DFT results

| Crystal | Symmetry | Case | Theory | Remark | Result | experiment |
|---|---|---|---|---|---|---|
| YIn₃AlN₅ | Imm2 | constrained to the ScIn₃AlN₅ lattice | r2SCAN | - | transverse wave speed cT in a polycrystalline solid 2.633 km/s; elastic Debye temperature θD 365.8 K | - |
| MnB₄ (manganese tetraboride) | Pnnm | -1.5% strain applied along the [001] axis | r2SCAN | - | magnetic moment 0.1 μ_B/atom | - |
| MoWN₄ | P6̄m2 | ε_biax = +1% in the (112̄0) plane | PBEsol | doubtful | conduction-band effective mass 0.87 m_e | - |
| In5GaAl2N2P6 | Cm | +1% uniaxial strain along [001] | r2SCAN | - | a 25.60 angstrom; lattice parameter b 3.880 angstrom; c 6.832 angstrom; mass per unit volume 4.481 g/cm^3; average nearest-neighbour interatomic distance 2.295 angstrom; shortest In–neighbor distance in the first coordination shell 2.168 angstrom | - |
| In3GaSe4 | P3m1 | -2.4% uniaxial strain along [11-20], other dimensions held | rev-vdW-DF2 | - | harmonic average of the effective mass of holes over crystal directions 0.103 m_e; energy difference ΔE with respect to the unstrained lattice 3.698 meV per atom; σ (uniaxial, tension positive) -1.699 GPa | - |
| Ti | P6/mmm | +1% uniaxial strain along [0001], other dimensions held | rMS-RPBEl | - | calculated band gap Eg 0.0 eV | unstrained Ti (hexagonal): band gap = 0 eV (a metal, no gap) |
| Ba₅As₂OTe | P4/mmm | - | PBEsol | - | cell volume per atom 35 Å3/atom | - |
| Ca2LaPt2PdGe3 | Amm2 | - | HSE06 | - | near-Fermi-level density of states (DOS, window half-width ≈ 0.2 eV) 0.406 states/eV per atom | - |
| beta-lead dioxide | - | ε_biax = +3% in the (001) plane | r2SCAN+rVV10 | - | cell volume per atom 15 Å3/atom | unstrained PbO2 (P42/mnm): volume = 13.88 Å³/atom (diffraction) |
| NiAg₈ | I4/mmm | - | PET-OMat-S (machine-learned potential) | - | cell volume per atom 17 Å3/atom | - |
| ScPb₂TaO₆ | P2₁/c | - | r2SCAN | - | enthalpy of formation -2.6 eV per atom | - |
| In5GaP3Sb3 | P3m1 | +2.4% uniaxial strain along [0001], other dimensions held | r2SCAN | - | average nearest-neighbour interatomic distance 2.607 angstrom; shortest Ga–neighbor distance in the first coordination shell 2.395 angstrom; maximum first-shell bond length around gallium 2.679 angstrom | - |